DFT results

[PBE+U] Rb2LaV2O7 (No. 2): E_form = -2.69 eV/atom
[GGA-PBE] NdMn2Cu3Pb (Pnma): mean atomic volume = 17.6 Å³ per atom
[GGA-PBE] ZnGePAs (No. 156): density of electronic states g(E) within roughly 0.2 eV on either side of the Fermi level = 0.096 states/eV per atom
[GGA-PBEsol] Ba2RuNbO6 (No. 123), +3% strain applied along the [110] axis: mean atomic volume = 13.2 Å³ per atom
[GW (G0W0@PBEsol)] SnGeSe2 (No. 11): computed bandgap = 0.75 eV
[SevenNet-l3i5+D3(BJ) (machine-learned potential)] SrAl6HfO12 (No. 5): mean atomic volume = 11.9 Å³ per atom
[r2SCAN+D3(BJ)] 2H-SnS2 (No. 164): E_form = -0.58 eV/atom; vs expt.: formation enthalpy = -167.4 kJ/mol (298 K)
[LDA] Au2GeS3 (No. 44) (remark: doubtful: it includes the strain energy of another functional's geometry): structural energy difference relative to the Cc form = 11.73 meV/atom
[GGA-PBE] MnAl2Te4 (No. 42), (001)-plane biaxial strain: -1.6%: net magnetic moment μ = 0.00 μ_B/atom
[GGA-PBE] InAlO3 (No. 161): E_form = -2.23 eV/atom
[HSE] BaAl2ZrO6 (R32), at 6 GPa: computed smallest valence-to-conduction band gap at the same k-point = 4.614 eV
[r²SCAN] Y2TeO6 (No. 148), in the unit cell of La2TeO6: computed bandgap = 4.47 eV
[GGA-PBE] Au2SiP2 (No. 63), pressure: 3 GPa: mean atomic volume = 19.4 Å³ per atom
[MACE-MPA-0 (machine-learned potential)] TiSi5N8 (I-4): mean atomic volume = 10.3 Å³ per atom
[vdW-DF-C09] La2Ba2CuO6 (No. 139): E_form = -2.80 eV/atom
[HSE] PTeBiSe2, isolated sheet: computed smallest valence-to-conduction band gap at the same k-point = 0.885 eV
[GGA-PBEsol] HfSnSe4, isolated sheet: E_form = -0.77 eV/atom
[r²SCAN] GeSSe (Cc): me* = 1.01 m0
[PBE+D3(BJ)] NbMoS4 (No. 187), -0.75% strain applied along the [11-20] axis: mean atomic volume = 17.8 Å³ per atom
[PBE+D3] Al3P2As (No. 21), (001)-plane biaxial strain: +2.4%: computed bandgap = 1.37 eV
[GGA-PBE] BaMgTe2O7 (No. 40), +1.5% strain applied along the [100] axis: mean atomic volume = 14.8 Å³ per atom; vs expt.: unstrained BaMgTe2O7 (Ama2): volume = 14.04 Å³/atom (296 K, diffraction)
[MACE-MPA-0 (machine-learned potential)] Lu4IrAuAg2 (No. 166), -2.4% strain applied along the [0001] axis: mean atomic volume = 21.1 Å³ per atom
[GGA-PBEsol] Pb3SO6, sheet: electron affinity (EA) = 3.30 eV
[GGA-PBEsol] HfZrO4 (No. 115), under +3% shear between [001] and [110] (remark: without LO-TO splitting): highest optical phonon frequency at Γ = 657 cm^-1